DFT (PBEsol) gives SrHfO₃ in Imma a unit-cell parameter a of 5.756 Å, a unit cell dimension b of 8.087 Å, a cell length c of 5.777 Å, a D_calc of 7.758 g/cc, an average distance from each atom to its closest neighbor of 2.153 Å and a minimum distance from Sr to its nearest neighbors of 2.497 Å. When SrHfO3 (orthorhombic perovskite, Pnma) is measured, the density is 7.6 g/cm³. DFT (PBEsol) predicts that SrAl₂Si₂ in P3̄m1 has a unit-cell parameter a of 4.178 Å, a cell length c of 7.329 Å, a D_calc of 2.965 g/cc, an average distance from each atom to its closest neighbor of 2.644 Å, a minimum distance from Al to its nearest neighbors of 2.521 Å and a d_max from Al to its first coordination shell of 2.583 Å. When it is measured, a = 4.19, c = 7.429 Å (trigonal CaAl2Si2-type, powder XRD).